Calculated properties

MACE-MPA-0 (machine-learned potential) predicts that AgRu₄MoNb₂ [P4/mmm, no. 123] has an average volume per atom of 15.6 Å^3/atom. DFT-r2SCAN predicts that cadmium telluride [Pmmn, no. 59] has an average volume per atom of 38.2 Å^3/atom. Experiment gives CdTe (F-43m) a volume of 34.01 Å³/atom (diffraction). DFT (LDA) gives AuCuBa₂ [R3m, no. 160] an average volume per atom of 34.7 Å^3/atom. DFT (LDA) predicts that TaNbGe [Fmmm] has an average volume per atom of 16.2 Å^3/atom. r2SCAN+rVV10 gives Ta4Nb4MnFe [Cmmm] an average volume per atom of 16.2 Å^3/atom. rMS-RPBEl gives LaAuZn2Ga [I-4m2] an average volume per atom of 20.1 Å^3/atom. optPBE-vdW gives AuPrSi [P6₃mc, no. 186] an average volume per atom of 22.7 Å^3/atom. mBEEF predicts that zinc selenide (+2.25% uniaxial strain along [110]) has an average volume per atom of 23.3 Å^3/atom. When unstrained ZnSe (F-43m) is measured, the volume is 22.76 Å³/atom (diffraction). DFT (LDA) predicts that Sn₃Cd₅Se₈ [R3̄m, no. 166] (-3% biaxial strain in the (0001) plane) has an average volume per atom of 22.8 Å^3/atom. DFT-HSE06 gives Pd₄Nb [I4/m, no. 87] (-1.5% biaxial strain in the (001) plane) an average volume per atom of 15.0 Å^3/atom. DFT-HSE06 gives Ti2TaNbC4 [Pmm2] an average volume per atom of 10.5 Å^3/atom. DFT (LDA) predicts that aluminum vanadate [P2/c, no. 13] has an average volume per atom of 8.9 Å^3/atom. DFT-PBEsol gives C₂NbMo₃ [P3̄m1, no. 164] an average volume per atom of 12.6 Å^3/atom. DFT-r2SCAN predicts that SnAg₂Mg [P4/mmm, no. 123] has an average volume per atom of 19.4 Å^3/atom. r2SCAN+D3(BJ)-ATM gives PdPtSe₄ [C2/m, no. 12] (+1.5% biaxial strain in the (100) plane) an average volume per atom of 20.6 Å^3/atom. DFT-HSE06 gives ZnAgCu₂ [P4/mmm, no. 123] (remark: doubtful: it relaxed to a cell whose proportions differ from the given one's by over 8%) an average volume per atom of 14.0 Å^3/atom. HSEsol gives Pt₄Ti₃ [I4/mmm, no. 139] (+0.8% uniaxial strain along [100]) an average volume per atom of 15.5 Å^3/atom. vdW-DF gives ZnPbO₂ [Pnma, no. 62] (at 8 GPa) an average volume per atom of 13.9 Å^3/atom. DFT-HSE06 predicts that Ti₂HfBa₃P₆ [C2/m, no. 12] has an average volume per atom of 23.2 Å^3/atom. DFT-HSE06 predicts that AgPd₄Y [F4̄3m, no. 216] has an average volume per atom of 17.6 Å^3/atom. DFT-r2SCAN predicts that TlSe-type GaInTe₂ [I4/mcm, no. 140] (at 4 GPa) has an average volume per atom of 27.3 Å^3/atom. SevenNet-0 (machine-learned potential) gives BiTeO [I4/mmm, no. 139] (remark: doubtful: it relaxed to a cell whose proportions differ from the given one's by over 8%) an average volume per atom of 24.7 Å^3/atom. SevenNet-0+D3(BJ) (machine-learned potential) predicts that InAgCl₃Br [P1, no. 1] has an average volume per atom of 29.2 Å^3/atom. EAM (force field) gives W₂ZrTa₃ [P4/mmm, no. 123] an average volume per atom of 17.7 Å^3/atom.